Simulation summary

[r²SCAN] Pr3Ni3Bi4 [I-43d, no. 220]: volume = 24 Å³/atom
[r2SCAN+rVV10] CaCl2 [P42/nmc, no. 137]: volume = 25 Å³/atom; vs experiment: CaCl2 (Pnnm): volume = 28.09 Å³/atom (diffraction)
[r²SCAN] Li9Sr2Ga8 [R-3m]: volume = 18 Å³/atom
[r²SCAN] LaAlSiO5 [P31, no. 144]: volume = 13 Å³/atom
[r²SCAN] NaCaAlF6 [P-6c2]: volume = 13 Å³/atom; vs experiment: NaCaAlF6 (P321): volume = 12.95 Å³/atom (diffraction)
[r²SCAN] Ca3Lu4O9 [C2/m, no. 12]: volume = 13 Å³/atom
[r²SCAN] Na3NiO3 [Cmc21, no. 36]: volume = 13 Å³/atom
[r²SCAN] MnSb2Te4 [R-3m, no. 166]: volume = 32 Å³/atom
[PBE] Sc2MgSi2 [P4/mbm]: volume = 19 Å³/atom
[r2SCAN+U] NaLaNiRuO6 [Pc, no. 7]: volume = 12 Å³/atom
[r2SCAN+rVV10] Cu(NO3)2 [C2/c, no. 15]: volume = 14 Å³/atom; vs experiment: Cu(NO3)2 (Pmn21): volume = 12.92 Å³/atom (diffraction)
[r²SCAN] Ba2Zn3 [Fdd2, no. 43]: volume = 29 Å³/atom
[r2SCAN+rVV10] IrAsS [Pca21, no. 29]: volume = 16 Å³/atom
[r2SCAN+rVV10] Rb2AgCoCl6 [Fm-3m, no. 225]: volume = 24 Å³/atom
[r²SCAN] KEuGe2O6 [P4/mmm, no. 123]: volume = 11 Å³/atom; vs experiment: KEuGe2O6 (C2/c): volume = 14.78 Å³/atom (293 K, diffraction)
[r2SCAN0] Rb2MgBeF6 [Fm-3m]: volume = 12 Å³/atom
[r²SCAN] Ca3La3Cr2N7 [R3, no. 146]: volume = 15 Å³/atom
[r²SCAN] Sr2IrO4 [I4/mmm, no. 139]: volume = 14 Å³/atom; vs experiment: Sr2IrO4 (I41/acd): volume = 13.89 Å³/atom (diffraction)
[r²SCAN] PbMg(TeO3)2 [P-3m1, no. 164]: volume = 19 Å³/atom
[r2SCAN+rVV10] Ba2YAlSe5 [P21/m, no. 11]: volume = 30 Å³/atom
[r²SCAN] NpPdAs [P63/mmc, no. 194]: volume = 21 Å³/atom
[PBE0] Cu(OH)F [Pna21, no. 33]: volume = 9 Å³/atom; vs experiment: Cu(OH)F (P21/c): volume = 9.87 Å³/atom (diffraction)
[r²SCAN] RbU2O6 [Ima2, no. 46]: volume = 18 Å³/atom
[r²SCAN] CaAgN [P4/mmm, no. 123]: volume = 17 Å³/atom
[r2SCAN+U] Ba5FeCr2O8 [Pmmm, no. 47]: volume = 17 Å³/atom
[r²SCAN] Zr2RuPtSb2 [I-42d, no. 122]: volume = 21 Å³/atom
[r²SCAN] Au4In3Pb3 [P3m1, no. 156]: volume = 25 Å³/atom
[r2SCAN+U] Na2Mn3(AsO4)3 [C2/c, no. 15]: volume = 12 Å³/atom
[PBE] BaSrAuAs [F-43m]: volume = 30 Å³/atom
[rev-vdW-DF2] Hg5Te2I2 [C2/m, no. 12]: volume = 38 Å³/atom
[PBE] Sc2Pt [Pnma, no. 62]: volume = 21 Å³/atom; vs experiment: volume = 20.24 Å³/atom (diffraction)
[r2SCAN+U] Rb3Cr4F12 [R-3m, no. 166]: volume = 15 Å³/atom